Calculated properties

## SnAsF in F-43m
PBE results
cell parameter a: 6.230 Å
crystal density: 5.842 g/cm^3
average distance from each atom to its closest neighbor: 2.697 Å
shortest As–neighbor distance in the first coordination shell: 2.697 Å
distance from arsenic to the furthest atom in its first coordination sphere: 2.697 Å

## Ni2AsBi in P-6m2
LDA results
D(E) averaged from about 0.2 eV below to about 0.2 eV above EF: 0.607 states/eV per atom
Fermi-surface average of vF: 5.642 10⁵ m/s

## MgGeN2 in R-3m, +1% biaxial strain in the (0001) plane
PBE results
average electronic part of the relative permittivity: 6.265
static refractive index n(0) averaged over directions: 2.503
birefringence n∥ − n⊥ relative to the optic axis: -0.221

## Cu2NiSn in Amm2, +0.75% uniaxial strain along [100]
PET-OMAD-S (machine-learned potential) results
E_strain: 0.358 meV/atom
uniaxial stress (tension positive): 1.133 GPa

## B3 aluminium arsenide, under 2 GPa pressure
GFN1-xTB (tight binding) results
atomic volume: 21 Å^3/atom
lab value: AlAs (F-43m) at ambient pressure: volume 22.67 Å³/atom (diffraction)

## ReIrCu2N6 in R-3
PBEsol results
atomic volume: 10 Å^3/atom

## rock-salt SrSe in Fm-3m
rSCAN results
remark: without LO-TO splitting
top zone-centre optical mode: 137 cm^-1
lab value: zone-centre TO phonon 141 cm⁻¹

## PdPtSe2S2, nanosheet, +2.25% uniaxial strain along the shortest lattice vector, other dimensions fixed
SCAN results
computed minimum direct band gap: 1.648 eV

## In4AlN2As3 in R3m
PET-OMAD-S (machine-learned potential) results
frequency of the lowest Γ-point optical mode (negative values denote imaginary frequencies): 26.82 cm^-1

## SrCdO2 in P4/mmm
LDA results
atomic volume: 15 Å^3/atom

## CdZnTe2 in P3m1
LDA results
atomic volume: 30 Å^3/atom

## WSnO4 in Pnna, +2.4% biaxial strain in the (010) plane
CHGNet 0.3.0 (machine-learned potential) results
E_strain: 6.734 meV/atom
mean in-plane stress σ∥ (positive = tensile): 2.612 GPa

## PdPtBiI in P3m1
SevenNet-0 (machine-learned potential) results
ΔHf: -0.1 eV atom⁻¹

## BaSrZrTiO6 in Pmm2
LAK results
direction-averaged hole mass mh (harmonic mean): 1.389 m₀

## BAl2N3 in P3m1, under 3 GPa pressure
PBEsol results
cell parameter a: 2.926 Å
unit-cell parameter c: 7.176 Å
crystal density: 3.333 g/cm^3
average distance from each atom to its closest neighbor: 1.715 Å
shortest N–neighbor distance in the first coordination shell: 1.516 Å
distance from nitrogen to the furthest atom in its first coordination sphere: 1.877 Å

## cubic gallium monoarsenide
PBEsol+D3 results
direction-averaged hole mass mh (harmonic mean): 0.071 m₀
lab value: hole mass 0.47 m_e (zincblende, 300 K)

## HfGeN2 in P4/mmm
PBE results
elastic tensor component C13: 106.9 GPa
elastic tensor component C33: 355.8 GPa
elastic tensor component C44: 54.35 GPa
Poisson's ratio (Hill): 0.311
longitudinal sound velocity vl (polycrystalline): 5.554 km/s
polycrystalline transverse sound velocity: 2.907 km/s

## CoCuAl2 in P4/mmm
PET-OMat-S (machine-learned potential) results
remark: without LO-TO splitting
top zone-centre optical mode: 355 cm^-1

## CaHgOS in P63mc, -0.8% equibiaxial strain in (0001)
mBJ results
computed electronic band gap: 2.0 eV

## BiNbO4 (bismuth orthoniobate) in Pnna, +3% [100]/[010] shear strain
PET-OMat-S (machine-learned potential) results
E_strain: 1.078 meV/atom
shear stress component: 0.781 GPa

## CdHgSSe in P3m1
PBE results
frequency of the lowest Γ-point optical mode (negative values denote imaginary frequencies): 28.88 cm^-1

## L12 NbRu3, -0.8% equibiaxial strain in (001)
CHGNet 0.3.0 (machine-learned potential) results
atomic volume: 15 Å^3/atom

## pre-perovskite lead(II) titanate in I4/m, -1% equibiaxial strain in (110)
PBEsol results
computed minimum direct band gap: 2.209 eV

## beta-lithium orthophosphate in Pmn21
rSCAN results
direction-averaged hole mass mh (harmonic mean): 3.216 m₀

## HfSSe in C2/m, +3.6% [010]/[100] shear strain
PBE+D3(BJ) results
average distance from each atom to its closest neighbor: 2.581 Å
shortest Hf–neighbor distance in the first coordination shell: 2.543 Å
distance from hafnium to the furthest atom in its first coordination sphere: 2.666 Å

## CoNiGeSi in Pm, +1% equibiaxial strain in (001)
LDA results
distance from nickel to the furthest atom in its first coordination sphere: 2.807 Å
out-of-plane strain normal to (001): -0.994 %

## Hg2ZnSeTe2 in Imm2
PBE results
ΔHf: -0.3 eV atom⁻¹

## HfTiSi2 in Pmc21, -1% uniaxial strain along [010]
PBE results
D(E) averaged from about 0.2 eV below to about 0.2 eV above EF: 0.262 states/eV per atom

## LuGaPAs in Pmm2
PBEsol results
atomic volume: 25 Å^3/atom

## AlGaNAs in R3m
PBEsol results
atomic volume: 18 Å^3/atom

## WMoS2Se2, sheet, +0.8% biaxial strain in its plane
r²SCAN+rVV10 results
remark: doubtful
EA: 3.9 eV

## PtAu in R-3m
r2SCAN results
D(E) averaged from about 0.2 eV below to about 0.2 eV above EF: 0.517 states/eV per atom
Fermi-surface average of vF: 7.074 10⁵ m/s
polycrystalline shear modulus in the Voigt-Reuss-Hill approximation: 47.20 GPa
aggregate Young's modulus Y (VRH): 131.7 GPa
elastic tensor component C11: 314.3 GPa
elastic tensor component C12: 167.8 GPa